Computed values

DFT (PBEsol) run on SbNbO4 (space group No. 36), (001) plane strained biaxially by +0.8% finished: volume = 13.9 Å³/atom; vs expt.: unstrained SbNbO4 (Pna21): volume = 13.47 Å³/atom (diffraction)
r2SCAN meta-GGA run on Zn2Ga3AlO8 (space group No. 166), (0001) plane strained biaxially by +3% finished: strain normal to the (0001) plane = -1.851 %